Computed values

According to rev-vdW-DF2, Ge₄SSeTe₂ [No. 6] (-2.4% (001) biaxial strain) has a volume of 24.2 Å³/atom. According to r2SCAN meta-GGA, Fe$_9$Pt$_2$Co [P4/mmm, No. 123] has a magnetic moment of 2.38 μB/atom. At the DFT (PBEsol) level, Al$_3$PAsSb [Imm2, No. 44] (remark: doubtful) shows an electron effective mass of 0.32 m_e. At the MACE-MPA-0 (machine-learned potential) level, Fe$_3$Co$_2$Pd [P$\bar{3}$m1, No. 164] shows an elastic constant C44 of 61.55 GPa. According to PET-MAD-S 1.6 (machine-learned potential), NbW$_2$Ge$_6$ [C222, No. 21] has a volume of 15.3 Å³/atom. At the AM05 level, MnVP2 [P-3m1] shows a density of states within about 0.2 eV of the Fermi level of 0.754 states/eV per atom, a mean Fermi velocity of 2.456 10⁵ m/s, a spin polarisation near the Fermi level of 12.92 % and a largest spin moment on one atom of 1.368 μB. According to PBE+D3(BJ), ZrSn3Se8 [P-3m1] has a volume of 25.2 Å³/atom. At the DFT (PBE) level, ScVPSb [P6$_3$mc, No. 186] (under an applied pressure of 5 GPa) (remark: doubtful) shows a density of states within about 0.2 eV of the Fermi level of 0.300 states/eV per atom. According to HSE06@PBE, berlinite (AlPO$_4$) [P3$_2$21, No. 154] has a calculated band gap of 7.61 eV. In experiments on AlPO4 (phase not stated), the optical gap is 8.1 eV. According to PW91, ordered NiGe$_{0.5}$Si$_{0.5}$ [Pmn2$_1$, No. 31] has a density of states within about 0.2 eV of the Fermi level of 0.284 states/eV per atom. At the DFT (PBEsol) level, HfTi$_2$SiO$_8$ [Pmm2, No. 25] shows a volume of 11.4 Å³/atom. According to HSE03, BaTiS$_3$ [P6$_3$/mmc, No. 194] has a calculated smallest direct gap of 0.161 eV. Experimentally, it has a band gap of 0.27 eV (lowest infrared absorption edge). At the SCAN level, InGaNSb [R3m, No. 160] shows a formation energy of 0.08 eV/atom. At the HSE06@PBE level, HfSnSi$_2$O$_8$ [Pm, No. 6] shows a calculated smallest direct gap of 4.283 eV. At the GFN1-xTB (tight binding) level, SnGe3 [P-3m1] (+3% biaxial strain in the (0001) plane) (remark: without LO-TO splitting) shows a highest zone-center phonon of 241 cm-1. At the PBE+D3(BJ) level, BiSbSe$_2$Te [C2/m, No. 12] (-3% axial strain along [001] at fixed cross-section) shows an energy relative to the unstrained cell of 7.276 meV/atom and a uniaxial stress, positive in tension of -2.742 GPa. At the DFT (PBEsol) level, GdZnPO [R$\bar{3}$m, No. 166] ([1$\bar{1}$00] axis strained uniaxially by +1%) shows a volume of 16.5 Å³/atom. At the MACE-MPA-0 (machine-learned potential) level, Pb₂HfRuO₆ [P4/mmm] (at 9 GPa) shows a volume of 13.0 Å³/atom. At the EAM (force field) level, Fe$_{12}$Pt$_3$Pd [I4/mmm, No. 139] ([001] axis strained uniaxially by -1%) shows an energy relative to the unstrained cell of 0.096 meV/atom and a uniaxial stress, positive in tension of -0.218 GPa. At the MACE-MPA-0 (machine-learned potential) level, Pb$_5$Hf$_4$ZrO$_{15}$ [Cmm2, No. 35] shows a formation energy of -2.70 eV/atom. At the DFT (PBE) level, Ti$_2$Ta$_2$Co$_2$C [I$\bar{4}$m2, No. 119] shows a magnetic moment of 0.02 μB/atom. According to PET-OMat-S (machine-learned potential), PbZnSSe [P4/mmm, No. 123] has a formation energy of -0.29 eV/atom. According to HSE06@PBE, Ba$_2$ZrHfO$_6$ [P4/mmm, No. 123] (Pmmm initial structure) has a calculated smallest direct gap of 5.335 eV. At the DFT (PBEsol) level, Ag5AuSn2 [Pmm2] shows a calculated band gap of 0.00 eV.